crystal; space group; system; measured; method; volume [Å³/atom]
hexagonal Al1 N6 Y5; P-6m2, No. 187; -; -; LDA; 15.6
tetragonal Nb3 Ru4 Ti1; P4/mmm, No. 123; -; -; GGA-PBE; 15.6
rhombohedral Ga2 N7 Sc5; R-3m, No. 166; -; -; PET-OMat-S (machine-learned potential); 11.0
tetragonal F4 Ga1 H4 N1; I4/mcm, No. 140; -; -; PBE+D3(BJ); 9.1
monoclinic Al1 N6 Sc5; C2/m, No. 12; -1% uniaxial deformation along [100]; -; SevenNet-0+D3(BJ) (machine-learned potential); 10.6
orthorhombic Ga8 Ir1 Ni2 Tb3; Immm, No. 71; -; -; GGA-PBE; 17.6
AuCuSn2; P3m1; +2% uniaxial strain along [0001]; -; r²SCAN; 20.9
pyrochlore lutetium dititanate; Fd-3m, No. 227; -; -; MACE-MPA-0 (machine-learned potential); 11.5
WS2; P63/mmc; +2.4% biaxial strain in the (0001) plane; unstrained WS2 (P63/mmc): volume = 17.68 Å³/atom (diffraction); MACE-MPA-0+D3(BJ) (machine-learned potential); 18.6
tetragonal Ba2 Cd1 Mn1 O4; P4/mmm, No. 123; -; -; GGA-PBEsol; 17.0
trigonal Mo1 S2 Te2 W1; P3m1, No. 156; -2% (0001) biaxial strain; -; PET-OMAD-S+D3(BJ) (machine-learned potential); 18.9
rhombohedral C1 Hf1 N1 Nb1; R3m, No. 160; -1% uniaxial deformation along [0001]; -; PET-MAD-S 1.6 (machine-learned potential); 11.5
tetragonal Na2 O4 Pb1 Ti1; I-4m2, No. 119; -; -; GGA-PBE; 13.6
orthorhombic Mo1 N2 Ti2 V1; Imm2, No. 44; +1% uniaxial deformation along [010]; -; r²SCAN; 12.0
orthorhombic As1 Fe1 P2 Rh3; Pnma, No. 62; -; -; GGA-PBE; 14.0
orthorhombic ordered W0.75Mo0.25C; Amm2, No. 38; +2.25% uniaxial deformation along [100]; -; RPBE; 10.7
β-Zr2N2S; -; -; volume = 14.47 Å³/atom (diffraction); PET-OMAD-S (machine-learned potential); 14.2
Zn2GaIn3O8; R-3m; -; -; r²SCAN; 12.2
monoclinic Cu1 In3; C2/m, No. 12; -; -; MACE-MPA-0 (machine-learned potential); 22.9
tetragonal As2 Fe4 Zr1; P4_2/mnm, No. 136; -; -; GGA-PBE; 13.6
hexagonal Pt6 Si6 V1; P6/mmm, No. 191; pressurized to 10 GPa; -; CHGNet 0.3.0 (machine-learned potential); 14.7
defect chalcopyrite cadmium aluminum sulfide; I-4, No. 82; -; volume = 22.82 Å³/atom (diffraction); GGA-PBEsol; 22.1
Cd4S3Se; P3m1; -; -; RPBE; 27.9
tetragonal In1 Li1 Na2 P2; P-4m2, No. 115; -; -; PW91; 21.0
trigonal C5 Si4 Ti1; P3m1, No. 156; -; -; GFN1-xTB (tight binding); 11.3
Sr3SnTi2O9; Cmmm; +0.8% biaxial strain in the (001) plane; -; GGA-PBEsol; 12.5
Sc2AgTiN4; P-6m2; -; -; GGA-PBEsol; 12.7
In2GaAlN4; P3m1; +1% biaxial strain in the (11-20) plane; -; GGA-PBE; 13.8
orthorhombic Ga1 In3 P2 Sb2; Cmm2, No. 35; pressurized to 1 GPa; -; GGA-PBEsol; 27.8
trigonal ordered Cd0.5Zn0.5O; P3m1, No. 156; -1.5% (0001) biaxial strain; -; PBE+D3(BJ); 14.0
Eu2Mn12Co5; R-3m; -; -; PBE+U; 13.7
Al5InN6; P31m; -3% biaxial strain in the (0001) plane; -; GGA-PBE; 10.9